Compound & Symmetry & Case & Functional & Remark & Result & expt. \\
\hline
ZnPdMg$_2$ & P4/mmm, tetragonal & ε_[110] = -1%, uniaxial & LDA & doubtful & mean Fermi velocity ⟨v$_F$⟩ 9.519 10⁵ m/s & - \\
CoTi2Al & R3m & - & GGA-PBE & - & mean Fermi velocity ⟨v$_F$⟩ 1.991 10⁵ m/s; spin polarization around the Fermi energy -13.28 %; largest local magnetic moment (spin contribution) 0.354 μ_B; orientationally averaged unscreened plasma frequency 2.893 eV; unscreened plasma energy in the basal plane 3.155 eV; intraband plasma frequency ω$_p$ (E ∥ c) 2.280 eV & - \\
NiPtCoFe & Pmmm, orthorhombic & ε_[001] = -0.8%, uniaxial & GGA-PBEsol & doubtful & mean Fermi velocity ⟨v$_F$⟩ 3.407 10⁵ m/s; stress along the uniaxial loading direction (positive for tension) -1.770 GPa & - \\
epsilon-titanium dihydride & I4/mmm, tetragonal & - & GGA-PBE & doubtful & mean Fermi velocity ⟨v$_F$⟩ 2.426 10⁵ m/s & - \\
InCu & P4/mmm, tetragonal & - & GGA-PBE & doubtful & mean Fermi velocity ⟨v$_F$⟩ 11.10 10⁵ m/s & - \\
MoVN$_2$ & P4/mmm, tetragonal & under 3 GPa & revTPSS & doubtful & mean Fermi velocity ⟨v$_F$⟩ 3.887 10⁵ m/s; largest local magnetic moment (spin contribution) 0.859 μ_B & - \\
B1 cerium monotelluride & - & +1.5% biaxial strain parallel to (001) & GGA-PBEsol & - & mean Fermi velocity ⟨v$_F$⟩ 0.965 10⁵ m/s; spin polarization around the Fermi energy 76.89 %; largest local magnetic moment (spin contribution) 0.858 μ_B; E(ε) − E(0) 6.936 meV/atom; avg. in-plane stress (+ = tension) 2.278 GPa & unstrained CeTe (Fm-3m): ordered moment = 0.3 μB (for Ce) \\
MoHfN$_2$ & P$\bar{3}$m1, trigonal & - & r²SCAN & doubtful & mean Fermi velocity ⟨v$_F$⟩ 3.573 10⁵ m/s & - \\
BaAs2 & P6/mmm & on the lattice of BaSi2 & GGA-PBEsol & doubtful & mean Fermi velocity ⟨v$_F$⟩ 7.099 10⁵ m/s & - \\
In$_3$Lu & Pm$\bar{3}$m, cubic & - & LDA & doubtful & mean Fermi velocity ⟨v$_F$⟩ 7.145 10⁵ m/s & - \\
Ag2CuSn & P3m1 & - & WC & doubtful & mean Fermi velocity ⟨v$_F$⟩ 9.673 10⁵ m/s & - \\
delafossite CoPdO$_2$ & R$\bar{3}$m, rhombohedral & ε_[11$\bar{2}$0] = -0.5%, uniaxial & PW91 & - & mean Fermi velocity ⟨v$_F$⟩ 4.571 10⁵ m/s & - \\
Pt2BeAg & Fm-3m & - & GGA-PBE & - & mean Fermi velocity ⟨v$_F$⟩ 9.977 10⁵ m/s & - \\
tin & Pm$\bar{3}$m, cubic & - & WC & - & mean Fermi velocity ⟨v$_F$⟩ 13.15 10⁵ m/s & - \\
zirconium mononitride & P6$_3$/mmc, hexagonal & - & rev-vdW-DF2 & doubtful & mean Fermi velocity ⟨v$_F$⟩ 4.677 10⁵ m/s & - \\
AuCoNbY & Amm2, orthorhombic & under 12 GPa & LDA (VWN) & - & mean Fermi velocity ⟨v$_F$⟩ 3.344 10⁵ m/s & - \\
WSi & Cmmm, orthorhombic & - & optB88-vdW & doubtful & mean Fermi velocity ⟨v$_F$⟩ 7.587 10⁵ m/s & - \\
LiPt$_3$ & Pm$\bar{3}$m, cubic & - & PW91 & doubtful & mean Fermi velocity ⟨v$_F$⟩ 4.873 10⁵ m/s & - \\
Bi$_3$Hg & I4/mmm, tetragonal & - & r2SCAN+rVV10 & - & mean Fermi velocity ⟨v$_F$⟩ 10.78 10⁵ m/s & - \\
Heusler MnCo$_2$Si & - & - & GGA-PBE & - & mean Fermi velocity ⟨v$_F$⟩ 5.290 10⁵ m/s; largest local magnetic moment (spin contribution) 2.855 μ_B & ordered moment = 3.57 μB (Heusler, for Mn) \\
In$_2$NAs & R3m, rhombohedral & +3% equibiaxial strain in (11$\bar{2}$0), other strain components zero & GGA-PBE & doubtful & mean Fermi velocity ⟨v$_F$⟩ 3.442 10⁵ m/s & - \\
bismuth & Fm$\bar{3}$m, cubic & - & LDA & - & mean Fermi velocity ⟨v$_F$⟩ 13.07 10⁵ m/s & - \\
CdSiBi$_2$ & P3m1, trigonal & - & r²SCAN & - & mean Fermi velocity ⟨v$_F$⟩ 4.185 10⁵ m/s & - \\
W & Im-3m & - & GGA-PBEsol & - & mean Fermi velocity ⟨v$_F$⟩ 8.094 10⁵ m/s; Voigt–Reuss–Hill shear modulus 152.9 GPa; VRH-averaged elastic modulus E 396.3 GPa; elastic constant C$_{11}$ 538.9 GPa; elastic constant C$_{12}$ 216.4 GPa; elastic constant C$_{44}$ 147.5 GPa & shear modulus = 150 GPa, Young's modulus = 405 GPa (293 K), C11 = 501 GPa (bcc, single crystal, 298 K), C12 = 198 GPa (bcc, single crystal, 298 K), C44 = 160 GPa (bcc) \\